Computed values

PBE run on O3-NaScO2 finished: volume = 12.0 Å³ per atom [experiment: volume 11.77 Å³/atom (diffraction)]
r2SCAN run on WTeMo2O12 (P4), -1.5% equibiaxial strain in (100) (remark: doubtful) finished: mean electron effective mass = 0.26 electron masses
PBEsol run on ordered Sc0.5Al0.5YN2 (P-42m) finished: bulk modulus = 138 GPa
PBE0 run on Ge2SbScTe5 (P3m1), +3.6% equibiaxial strain in (0001) finished: theoretical band gap = 1.12 eV
PBEsol run on Na2SnWO6 (R-3) finished: theoretical band gap = 2.86 eV
PBE run on SnSe (tin selenide), 2D form, strained -2% along both in-plane axes finished: mean distance to the nearest neighbour = 2.731 Å, height between the outermost atoms = 2.788 Å, shortest distance from Se to its first shell of neighbours = 2.731 Å
PBEsol run on Ga3Sb2As (P3m1) finished: density of states within about 0.2 eV of the Fermi level = 0.040 states/eV per atom
PBEsol run on Cu2O (Pn-3m), +3% uniaxial strain along [111], other dimensions held finished: mean distance to the nearest neighbour = 1.851 Å, shortest distance from O to its first shell of neighbours = 1.850 Å, longest distance from O to its first shell of neighbours = 1.855 Å
PET-OMat-S (machine-learned potential) run on Ge7Si5 (Cm) (remark: without LO-TO splitting) finished: highest zone-center phonon frequency = 460 cm⁻¹
PBE run on Nd2Cu9Fe3P7 (P-6) finished: volume = 14.2 Å³ per atom
PBE run on ordered W0.5Mo0.5 (Cmmm) finished: volume = 16.0 Å³ per atom
PBE run on In2GaAlS6 (R3) finished: mean electron effective mass = 0.09 electron masses
SevenNet-l3i5+D3(BJ) (machine-learned potential) run on ordered Hf0.5Zr0.5S2 (P-3m1) finished: volume = 21.8 Å³ per atom
PBE run on Cs2FeCdC6N6 (Fm-3m), +2.4% biaxial strain in the (001) plane, other dimensions held finished: mean distance to the nearest neighbour = 1.637 Å, shortest distance from Cs to its first shell of neighbours = 3.883 Å, longest distance from Cs to its first shell of neighbours = 3.997 Å
PBEsol run on Ga3AlN3P (P3m1), under +1.5% shear between [11-20] and [1-100] finished: mean distance to the nearest neighbour = 1.979 Å, shortest distance from Ga to its first shell of neighbours = 1.949 Å, longest distance from Ga to its first shell of neighbours = 2.210 Å
PBE run on MnAl (Pm-3m) finished: net magnetic moment = 0.94 μB per atom
WC run on NaCd (Pmmn), uniaxial strain ∥ [100]: -1.2% finished: volume = 23.7 Å³ per atom
r2SCAN+rVV10 run on HfPtS4 (P3m1), keeping the HfSnS4 lattice (remark: doubtful) finished: hole mass (harmonic mean over directions) = 1.632 m_e
PBEsol run on InGa2P2As (P3m1), at 4 GPa (remark: without LO-TO splitting) finished: highest zone-center phonon frequency = 372 cm⁻¹
PBE run on PbSnO3 (lead metastannate) (Pm-3m), P = 20 GPa finished: lattice constant a = 3.980 Å, density = 9.848 g/cm³, mean distance to the nearest neighbour = 2.155 Å, mean distance from the Sn site to its 6 nearest neighbours = 1.990 Å [experiment: PbSnO3 (phase not stated) at ambient pressure: density 8.1 g/cm³]
PBE0 run on Ta2NbBiO10 (Amm2) finished: theoretical band gap = 3.31 eV
PW91 run on ordered Ge0.5Sn0.5TiC (P3m1) (remark: doubtful: it includes the strain energy of another functional's geometry) finished: formation energy = 0.19 eV per atom
PBE run on TiSi2O6 (C222), -1% biaxial strain in the (001) plane finished: theoretical smallest direct gap = 4.164 eV
PBE run on LuGa2AlO6 (R3), keeping the ScGa2AlO6 lattice finished: theoretical smallest direct gap = 3.659 eV
MACE-MPA-0 (machine-learned potential) run on BiPb2NbO6 (Amm2) (remark: without LO-TO splitting) finished: highest zone-center phonon frequency = 755 cm⁻¹
PBE run on CaFe2HfO6 (R32), P = 1.5 GPa finished: theoretical band gap = 0.00 eV
PBE run on ordered Ta0.5Nb0.5Mn2 (Amm2) finished: formation energy = -0.18 eV per atom
MACE-MPA-0 (machine-learned potential) run on Hf5ZrN6 (P-6m2), -2.4% biaxial strain in the (11-20) plane finished: volume = 11.4 Å³ per atom
MACE-MPA-0 (machine-learned potential) run on BaFe2HfO6 (P4/mmm) finished: volume = 12.0 Å³ per atom
SCAN run on La2GaAlS6 (C2/m) finished: mean electron effective mass = 0.46 electron masses
r2SCAN+rVV10 run on LiCuH2 (P4/mmm) finished: density of states within about 0.2 eV of the Fermi level = 0.053 states/eV per atom
PBEsol run on HfVO4 (P21/c), uniaxial strain ∥ [010]: -1.6% finished: volume = 10.9 Å³ per atom